formula & symmetry & system & functional & bulk modulus [GPa] & observed \\
\hline
TiCo2Cu & No. 123 & - & MACE-MPA-0 (machine-learned potential) & 191 & - \\
AgGaSeS & No. 115 & 2 + 2 superlattice & r2SCAN meta-GGA & 63 & - \\
Zr2PdAuGa2 & No. 164 & 2 + 2 superlattice & r2SCAN meta-GGA & 134 & - \\
TaCoMo & P-4m2 & 2 + 2 superlattice & r2SCAN meta-GGA & 249 & - \\
SrPd2GaSi & No. 129 & - & SevenNet-0 (machine-learned potential) & 85 & - \\
B8 BaO & - & - & DFT-LDA & 84 & BaO (Fm-3m): bulk modulus 72 GPa (powder) \\
TiNbAl2 & No. 123 & 3 + 3 superlattice & BEEF-vdW & 131 & - \\
TaWRh4Ni2 & No. 8 & 2 + 2 superlattice & PET-OMat-S (machine-learned potential) & 254 & - \\